DFT results

tetragonal ordered Hf<sub>0.5</sub>Zr<sub>0.5</sub>O<sub>2</sub> (space group P-4m2, #115), under uniaxial strain of -2% in the [001] direction
functional: GW (G0W0@LDA)
calculated band gap E<sub>g</sub>: 5.88 eV

hexagonal TaSnS<sub>2</sub> (space group P6<sub>3</sub>/mmc, #194)
functional: PBE
enthalpy of formation: -0.93 eV/atom

MgZnSiO4 (space group C2/m), -1% uniaxial strain along [010]
functional: r2SCAN
calculated band gap E<sub>g</sub>: 4.09 eV

clausthalite (lead selenide), at a pressure of 1 GPa
functional: PET-OMAD-S (machine-learned potential)
atomic volume: 27.9 Å3/atom
lab value: PbSe (Fm-3m) at ambient pressure: volume 28.45 Å³/atom (120 K, diffraction)

orthorhombic ordered Ta<sub>0.75</sub>Nb<sub>0.25</sub>C (space group Pmm2, #25), under uniaxial strain of +1.5% in the [001] direction
functional: PET-MAD-S 1.6 (machine-learned potential)
atomic volume: 11.7 Å3/atom

tetragonal CdGeO<sub>2</sub> (space group P4/nmm, #129)
functional: HSEsol
calculated band gap E<sub>g</sub>: 2.06 eV

trigonal In<sub>2</sub>GaP<sub>3</sub> (space group P3m1, #156)
functional: r2SCAN
C<sub>33</sub>: 148.4 GPa
C<sub>44</sub>: 34.81 GPa
Poisson's ratio ν<sub>H</sub> in the Hill approximation: 0.271
Vickers hardness (empirical model): 5.953 GPa
v<sub>L</sub> (polycrystal): 5.255 km/s
aggregate shear-wave velocity V<sub>S</sub>: 2.945 km/s

orthorhombic silicon disulfide
functional: PBE+D3(BJ)
hole conductivity effective mass (directional harmonic mean): 1.516 m_e

monoclinic Na<sub>6</sub>ZnSb<sub>2</sub> (space group C2/m, #12)
functional: r2SCAN
enthalpy of formation: -0.35 eV/atom

tetragonal tantalum arsenide (space group I4<sub>1</sub>md, #109), using the TaP cell parameters
functional: PET-MAD-S 1.6+D3(BJ) (machine-learned potential)
C<sub>44</sub>: 120.0 GPa
Poisson's ratio ν<sub>H</sub> in the Hill approximation: 0.288
v<sub>L</sub> (polycrystal): 5.875 km/s
aggregate shear-wave velocity V<sub>S</sub>: 3.204 km/s
Debye temperature (elastic): 427.5 K

hexagonal lanthanum iodide (space group P6<sub>3</sub>/m, #176)
functional: HSE06@PBE
calculated direct gap E<sub>g</sub>,dir: 4.192 eV

trigonal GaBiO<sub>4</sub> (space group P3<sub>1</sub>21, #152), -1.5% (0001) biaxial strain
functional: HSE06@PBE
calculated band gap E<sub>g</sub>: 2.33 eV

rhombohedral SICl (space group R-3, #148)
functional: RPBE+D3
m<sub>e</sub>*: 2.08 m_e

orthorhombic ZrNbGe<sub>2</sub>S<sub>8</sub> (space group Immm, #71)
functional: MACE-MPA-0 (machine-learned potential)
enthalpy of formation: -0.57 eV/atom

orthorhombic nickel monoaluminide (space group Amm2, #38), input structure: Amm2 (No. 38)
functional: revPBE
mean density of states in a window of roughly ±0.2 eV centred on E<sub>F</sub>: 0.508 states/eV per atom

monoclinic Sn<sub>4</sub>S<sub>2</sub>TeSe (space group Pm, #6)
functional: HSEsol
calculated direct gap E<sub>g</sub>,dir: 1.148 eV

rhombohedral Mn<sub>3</sub>SnP (space group R-3m, #166)
functional: RPBE
remark: doubtful: it includes the strain energy of another functional's geometry
enthalpy of formation: -0.01 eV/atom

tetragonal NaHgSc<sub>2</sub>Te<sub>4</sub> (space group P4/mmm, #123)
functional: PBEsol
enthalpy of formation: -0.82 eV/atom

rhombohedral ordered AlAs<sub>0.25</sub>Sb<sub>0.75</sub> (space group R3m, #160)
functional: PBE
hole conductivity effective mass (directional harmonic mean): 0.168 m_e

rhombohedral InGaPAs (space group R3m, #160)
functional: RPBE
remark: doubtful: so small a gap may close between the k-points
calculated band gap E<sub>g</sub>: 0.06 eV

tetragonal Mg<sub>6</sub>CdFeO<sub>8</sub> (space group P4/mmm, #123)
functional: PBE
atomic volume: 10.4 Å3/atom

tetragonal ordered Sc<sub>0.5</sub>In<sub>0.5</sub>N (space group P4/mmm, #123), under uniaxial strain of +1% in the [110] direction
functional: PET-MAD-S 1.6 (machine-learned potential)
softest optical mode frequency at q = 0 (negative if unstable): 163.0 cm-1

MoRuSi (space group F-43m)
functional: optB88-vdW
atomic volume: 16.5 Å3/atom

trigonal ordered In<sub>0.5</sub>Al<sub>0.5</sub>N (space group P3m1, #156), under uniaxial strain of +2% in the [0001] direction
functional: PET-OMat-S (machine-learned potential)
remark: without LO-TO splitting
ω<sub>max</sub>(Γ): 673 cm-1